When a (010)-oriented VK₂Cl₃F surface [Immm] (12.2 Å thick) is calculated with DFT-HSE06 (remark: not the ground state), the IP is 4.3 eV.
When a (010)-oriented Pb₂CaTe₃ surface [Immm] (6.4 Å thick) is calculated with DFT-HSE06, the IP is 4.8 eV.
When a (010)-oriented Cd₂MgSSe₂ surface [Immm] (11.0 Å thick) is calculated with DFT-r2SCAN, the IP is 5.5 eV.
When a (100)-oriented europous iodide surface [Pnma] (12.1 Å thick) is calculated with DFT-HSE06, the IP is 5.8 eV.
When a (100)-oriented Al₄GaN₂P₃ surface [I4̄m2] (5.4 Å thick) is calculated with mBEEF, the IP is 4.8 eV.
We ran DFT (LDA) on a sheet of ScBr3 [R-3] (4 layers) and found that its IP is 7.5 eV.
When a neutral Se-on-S antisite (next to 2 Hf and 1 Ti) in a sheet of Hf2TiS4Se2 (27-atom cell) is calculated with DFT-HSE06, the IP is 6.3 eV.
When the (010) surface of Li2CaBr4 [C2/m] (8.5 Å film) is calculated with HISS, the IP is 8.0 eV.
We ran DFT-r2SCAN on the (10-10) surface of Cs3AuO [P63/mmc] (6.7 Å film) and found that its IP is 2.9 eV.
When a (110)-oriented Ba₂PN₃ surface [Cmcm] (16.4 Å thick) is calculated with TASK, the IP is 1.9 eV.
When the (110) surface of Hg2STe [I-42d] (8.8 Å film) is calculated with DFT-r2SCAN, the IP is 5.4 eV.
When a (112̄0)-oriented VMnTlCl₆ surface [P312] (9.5 Å thick) is calculated with DFT-PBEsol, the IP is 5.3 eV.
We ran DFT-PBEsol on a (110)-oriented pyrite-type SiN₂ surface (7.9 Å thick) and found that its IP is 5.4 eV.
We ran N12-SX on a (112̄0)-oriented ZnCd₃S₂Te₂ surface [P3m1] (10.7 Å thick) and found that its IP is 5.7 eV.
When the (10-10) surface of Pb4Cd2Se5Te [P-3m1] (3.7 Å film) is calculated with DFT-PBEsol, the IP is 4.9 eV.
When a (010)-oriented InHg₂AgS₄ surface [Cm] (4.1 Å thick) is calculated with MS-PBEl, the IP is 5.8 eV.
We ran DFT-r2SCAN on an ultrathin sheet of Ga₄In₂Te₅Se (remark: doubtful) and found that its IP is 5.3 eV.
When a (001)-oriented platinum disulphide surface [Fd3̄m] (12.5 Å thick) is calculated with HLE17, the IP is 7.0 eV.
In experiments on GaS (P63/mmc), the ionisation energy is 6.5 eV (ultraviolet photoemission in ultrahigh vacuum). When an ultrathin sheet of gallium monosulfide [C2/m] (2 ML) is calculated with rVV10, the IP is 6.0 eV.
We ran HISS on a (101)-oriented yttrium titanium oxysulfide surface [I4/mmm] (7.4 Å thick) and found that its IP is 5.9 eV.
We ran DFT-HSE06 on a (110)-oriented Ag₂CaTeSe₄ surface [Imma] (5.7 Å thick) and found that its IP is 5.5 eV.
When a (100)-oriented Si₂CSn surface [Fmm2] (12.8 Å thick) is calculated with HISS, the IP is 5.3 eV.
We ran DFT-PBEsol on a (100)-oriented VAgK₂Se₄ surface [Fddd] (5.9 Å thick) and found that its IP is 3.9 eV.
When the (100) surface of Sr3SiO [Pnma] (7.1 Å film) is calculated with DFT-HSE06, the IP is 2.1 eV.
When a (101̄0)-oriented ZnCd₂Se₃ surface [P31m] (18.8 Å thick) is calculated with DFT-PBEsol, the IP is 5.7 eV.
We ran DFT-HSE06 on a (001)-oriented orthorhombic perovskite CrCaO₃ surface (5.2 Å thick) (remark: not the ground state) and found that its IP is 6.4 eV.
When a (101̄0)-oriented VAgK₂Cl₆ surface [P3̄m1] (11.9 Å thick) is calculated with DFT-HSE06, the IP is 6.4 eV.
We ran HSE06+D3 on an ultrathin sheet of TiHf₃S₂Se₆ [C2] (2 ML) and found that its IP is 6.1 eV.
We ran rSCAN on a (100)-oriented RhAsP surface [P2₁] (16.2 Å thick) and found that its IP is 5.4 eV.
We ran HSE12s on a (101̄1)-oriented Mg₂SrP₂O₈ surface [P3̄] (3.9 Å thick) and found that its IP is 8.0 eV.
We ran DFT-PBEsol on a (001)-oriented SrP₂ surface [P2₁/c] (8.9 Å thick) (remark: doubtful: the cells may differ in a second way, such as a distortion that only some of them made, so their differences needn't come from the stated change) and found that its IP is 3.6 eV.
When a (010)-oriented SnSr₅Se₆ surface [C2/m] (6.5 Å thick) is calculated with DFT-r2SCAN, the IP is 3.3 eV.